Simulation summary

When rock-salt GeS (space group Fm-3m) is calculated with LDA, the average volume per atom is 19 A^3/atom. Measurements on GeS (Pnma) find a volume of 20.48 Å³/atom (diffraction).
We ran PBE on MnFeCo6 (space group P4/mmm) (remark: doubtful) and found that its magnetization M is 1.7 μ_B/atom.
We ran PET-OMat-S (machine-learned potential) on ordered Ge0.25Si0.75 (space group R3m) (-2.4% axial strain in the [0001] direction) and found that its strain energy per atom is 6.240 meV atom⁻¹ and its uniaxial tensile stress (negative in compression) is -3.936 GPa.
We ran PBE on ordered KTa0.5Nb0.5O3 (space group Fm-3m) (-1.6% biaxial strain parallel to (001)) and found that its D_calc is 5.860 g/cm3, its mean distance to the closest neighbouring atom is 2.150 Å, its shortest K nearest-neighbour distance is 2.800 Å, its longest K–neighbour distance in the first coordination sphere is 2.832 Å and its lattice strain perpendicular to the (001) planes is 0.626 %.
When CuO (space group Fm-3m) is calculated with revPBE, the theoretical band gap Eg is 0.0 eV.
We ran MACE-MPA-0 (machine-learned potential) on Ga6Sb5As (space group P3m1) and found that its elastic modulus C44 is 22.31 GPa.
We ran MACE-MPA-0 (machine-learned potential) on ordered Mg0.5Zn0.5WO4 (space group P2) (-2% biaxial strain parallel to (001)) and found that its strain energy per atom is 6.984 meV atom⁻¹ and its mean in-plane stress σ∥ (positive = tensile) is -5.092 GPa.
When Mg2SSe (space group P-4m2) (+3.6% biaxial strain in the (001) plane, other dimensions held) is calculated with GW (G0W0@PBEsol), the theoretical band gap Eg is 3.9 eV.
When a two-dimensional crystal of SnS2 (+4.5% equibiaxial in-plane strain) is calculated with HSE06@PBE, the electron affinity χ is 5.1 eV.
When TaRuIrCo (space group Pmmm) (-1.6% axial strain in the [100] direction) is calculated with MS2, the near-Fermi-level density of states (DOS, window half-width ≈ 0.2 eV) is 0.744 states/eV per atom and the avg. Fermi velocity vF is 3.982 10⁵ m/s.
We ran PBE on NbZr2O6 (space group Immm) and found that its cell length a is 3.596 Å, its lattice parameter b is 5.063 Å, its c is 10.80 Å, its D_calc is 6.271 g/cm3, its mean distance to the closest neighbouring atom is 2.185 Å and its shortest O nearest-neighbour distance is 2.178 Å.
When cubic perovskite SrTiO3 (under an applied pressure of 4 GPa) is calculated with rigid-ion Morse (force field), the frequency of the lowest Γ-point optical mode (negative values denote imaginary frequencies) is 178.3 cm-1.
We ran r2SCAN on AlN (space group F-43m) and found that its average volume per atom is 10 A^3/atom. In the lab, AlN (P63mc) shows a volume of 10.43 Å³/atom (diffraction).
We ran GLLB-SC on ferroelectric LiNbO3 (space group R3c) (remark: doubtful) and found that its me* is 1.33 m0.
We ran PBE+D3(BJ) on BiSb3Te6 (space group Cm) (+2% biaxial strain parallel to (001)) and found that its cell length a is 15.53 Å, its lattice parameter b is 4.340 Å, its c is 9.446 Å, its D_calc is 7.015 g/cm3, its mean distance to the closest neighbouring atom is 2.921 Å and its shortest Sb nearest-neighbour distance is 2.880 Å.
We ran GW (G0W0@PBEsol) on ordered Ga0.5Al0.5N (space group R-3m) and found that its theoretical band gap Eg is 3.7 eV.
We ran r2SCAN on Ca2Hg3Sn (space group R-3m) (keeping the Ca2Hg3Ge lattice) (remark: doubtful: the k-mesh, or the interpolation on it, may be too coarse) and found that its near-Fermi-level density of states (DOS, window half-width ≈ 0.2 eV) is 0.421 states/eV per atom.
We ran PET-MAD-S 1.6 (machine-learned potential) on InAuSb2 (space group P3m1) and found that its average volume per atom is 32 A^3/atom.
When MgSnCSe (space group R3m) is calculated with HSE06, the theoretical Eg^dir is 0.196 eV.
When NaBiS2 (space group I41/amd) (+2% biaxial strain parallel to (001)) is calculated with PBEsol, the me* is 0.15 m0.
When ordered Si0.5Ge0.25Sn0.25 (space group Pmm2) ([100], [001] shear strain component = +3%) is calculated with PET-MAD-S 1.6 (machine-learned potential), the strain energy per atom is 3.407 meV atom⁻¹ and the stress in shear is 1.480 GPa.
When MgGeN2 (space group P3m1) (+2% biaxial strain in the (0001) plane) is calculated with PBEsol, the frequency of the lowest Γ-point optical mode (negative values denote imaginary frequencies) is 161.2 cm-1.
We ran PBE on LiH2OCl (space group Cmcm) (+1.5% biaxial strain in the (100) plane) (remark: without LO-TO splitting) and found that its top zone-centre optical mode is 3391 cm-1.
When Sr2NI (space group R-3m) (on the lattice of Ba2NI) is calculated with SevenNet-0 (machine-learned potential) (remark: without LO-TO splitting), the top zone-centre optical mode is 267 cm-1.